Calculated properties

SevenNet-0 (machine-learned potential) predicts that CaLa$_2$RhS$_5$O (P1, No. 1) has a volume of 21 Å³/atom.
HSE06 hybrid DFT gives Sr$_4$Zn$_3$HgO$_8$ (R$\bar{3}$m, No. 166) a volume of 19 Å³/atom.
r2SCAN meta-GGA predicts that Cu3AgGe4P4S4 (R3m) has a volume of 19 Å³/atom.
DFT (PBEsol) predicts that ScAl$_4$As$_3$Se$_3$ (Pmm2, No. 25) has a volume of 25 Å³/atom.
r2SCAN meta-GGA predicts that Ti$_2$Co$_2$Cu (P4/mbm, No. 127) has a volume of 13 Å³/atom.
LAK predicts that Mg$_3$HfTi$_2$N$_6$ (C2/m, No. 12) has a volume of 10 Å³/atom.
MACE-MPA-0 (machine-learned potential) predicts that HfZr2Ti3Sn3 (Amm2) has a volume of 21 Å³/atom.
r2SCAN meta-GGA predicts that Ca$_2$RhAl$_3$ (P6$_3$/mmc, No. 194) has a volume of 20 Å³/atom.
DFT (PBEsol) gives L12 Ag$_3$Au (Pm$\bar{3}$m, No. 221) a volume of 17 Å³/atom.
SevenNet-l3i5+D3(BJ) (machine-learned potential) gives Rb2NaZrOF5 (I4mm) a volume of 17 Å³/atom.
DFT (PBEsol) predicts that RbCdInI$_4$Br$_2$ (C2, No. 5) has a volume of 41 Å³/atom.
DFT (PBEsol) predicts that BaCuS$_2$ (P4/mmm, No. 123) has a volume of 23 Å³/atom.
PET-OMAD-S+D3(BJ) (machine-learned potential) predicts that InSb$_3$STe$_5$ (Cm, No. 8) has a volume of 28 Å³/atom.
DFT (PBEsol) gives Ba4ZnHgAsP3 (P1) a volume of 29 Å³/atom.
r2SCAN meta-GGA predicts that RbBrF (I4/mmm, No. 139) has a volume of 27 Å³/atom.
r2SCAN meta-GGA gives Co$_2$Ag (P$\bar{3}$m1, No. 164) a volume of 13 Å³/atom.
DFT (PBEsol) gives La$_4$AgAu$_3$ (Pm, No. 6) a volume of 27 Å³/atom.
r2SCAN meta-GGA predicts that yttrium hypocarbide (Y$_2$C) (P$\bar{3}$m1, No. 164) has a volume of 23 Å³/atom. Experimentally, Y2C (R-3m) has a volume of 22.71 Å³/atom (diffraction).
DFT (PBEsol) gives Cu$_2$HfSeS$_2$ (P2$_1$/m, No. 11) a volume of 20 Å³/atom.
r²SCAN+D3(BJ)-ATM predicts that Cd5S3Te2 (Imm2) has a volume of 29 Å³/atom.
DFT (PBEsol) gives PdAu$_6$In (Fmmm, No. 69) a volume of 17 Å³/atom.
PET-OMat-S (machine-learned potential) gives CsK$_4$CuBi$_2$ (R$\bar{3}$m, No. 166) a volume of 41 Å³/atom.
r2SCAN meta-GGA gives Ba$_5$Bi$_2$O$_2$ (C2/m, No. 12) a volume of 35 Å³/atom.
DFT (PBEsol) predicts that BaMnIn$_3$ (Pm$\bar{3}$m, No. 221) has a volume of 26 Å³/atom.
r2SCAN meta-GGA gives HfTaNb (Cm, No. 8) a volume of 19 Å³/atom.
r2SCAN meta-GGA predicts that Zr$_2$PtSi$_2$ (Immm, No. 71) has a volume of 17 Å³/atom.
r²SCAN+rVV10 predicts that HfTa$_5$Mo$_4$ (P4/mmm, No. 123) has a volume of 17 Å³/atom.
DFT (PBEsol) gives Au$_3$Cu$_2$ (Immm, No. 71) a volume of 15 Å³/atom.
r2SCAN meta-GGA gives PtCu$_2$Ag$_3$ (Cm, No. 8) a volume of 15 Å³/atom.
SevenNet-l3i5 (machine-learned potential) predicts that HfAgGe$_2$ (P4/nmm, No. 129) has a volume of 18 Å³/atom.
DFT (PBEsol) gives CuAuAg$_7$ (P312, No. 149) a volume of 16 Å³/atom.
r²SCAN+D3(BJ) gives AlGeS$_3$ (P$\bar{3}$1m, No. 162) a volume of 20 Å³/atom.